Q: What does r2SCAN give for La2Ge2Se in R-3m (P = 2 GPa)?
A: The V/N is 25.3 Å3/atom.

Task: estimate the r2SCAN result for AlGa4As5 in R3m.
Answer: V/N 22.8 Å3/atom

Q: What does PBEsol give for RePt2 in Cmcm?
A: The V/N is 14.7 Å3/atom.

Q: What does PET-OMat-S (machine-learned potential) give for Mn4CN in Fdd2?
A: The V/N is 9.8 Å3/atom.

Task: estimate the r2SCAN result for Y3CuSnSe7 in P63.
Answer: V/N 24.5 Å3/atom

Q: What does MS0 give for Sr2LuAgF8 in I4/mmm?
A: The V/N is 15.2 Å3/atom.

Task: estimate the r2SCAN result for HfAg5 in P4/mmm.
Answer: V/N 18.0 Å3/atom

Task: estimate the HISS result for InGa3P3As in R3m.
Answer: V/N 21.9 Å3/atom

Q: What does PET-MAD-S 1.6 (machine-learned potential) give for InAl3PAs3 in Pmm2?
A: The V/N is 23.6 Å3/atom.

Task: estimate the PBEsol result for K2NiF4-type Rb2MgF4 in I4/mmm.
Answer: V/N 16.1 Å3/atom

Task: estimate the BEEF-vdW result for CsCl-type RhIn in Pm-3m (-2% biaxial strain parallel to (001)).
Answer: V/N 17.3 Å3/atom
As measured, unstrained RhIn (Pm-3m) has a volume of 16.32 Å³/atom (diffraction).

Task: estimate the HISS+SOC result for CaAg3Au2 in Imm2.
Answer: V/N 20.1 Å3/atom

Q: What does GAM give for HfZrCdAg in P4mm?
A: The V/N is 21.8 Å3/atom.

Q: What does r2SCAN give for Sr2AsCl in R-3m (+2% biaxial strain parallel to (0001))?
A: The V/N is 31.9 Å3/atom.

Q: What does r2SCAN-L give for AgCNS in Cm?
A: The V/N is 23.0 Å3/atom.
In experiments on AgCNS (C2/c), the volume is 17.71 Å³/atom (diffraction).

Q: What does LDA give for MgBi2Te4 in R-3m?
A: The V/N is 31.1 Å3/atom.

Task: estimate the PET-OMAD-S (machine-learned potential) result for SrAuIn in P-1.
Answer: V/N 25.9 Å3/atom

Task: estimate the rVV10 result for 4Hb-tantalum disulfide (-1.5% biaxial strain parallel to (11-20)).
Answer: V/N 19.3 Å3/atom
When unstrained TaS2 (Fmm2) is measured, the volume is 35.06 Å³/atom (diffraction).

Q: What does PET-OMat-S+D3(BJ) (machine-learned potential) give for rock-salt NaBr in Fm-3m (at 3 GPa)?
A: The V/N is 23.1 Å3/atom.
In the lab, NaBr (Fm-3m) at ambient pressure shows a volume of 26.65 Å³/atom (305 K, diffraction).

Q: What does LAK give for Sn2O in P-3m1 (remark: doubtful: it relaxed to a cell whose proportions differ from the given one's by over 8%)?
A: The V/N is 22.2 Å3/atom.

Q: What does r2SCAN give for Pb2Sn2Se2STe in Cm (+2% biaxial strain in the (001) plane)?
A: The V/N is 29.8 Å3/atom.

Q: What does PET-MAD-S 1.6 (machine-learned potential) give for Ba2ZrSnO6 in Fm-3m?
A: The V/N is 14.5 Å3/atom.

Task: estimate the MS-B86bl result for Sr2CaAu in P4mm.
Answer: V/N 38.9 Å3/atom

Task: estimate the PBEsol result for Al3BP3As in Pmm2.
Answer: V/N 18.6 Å3/atom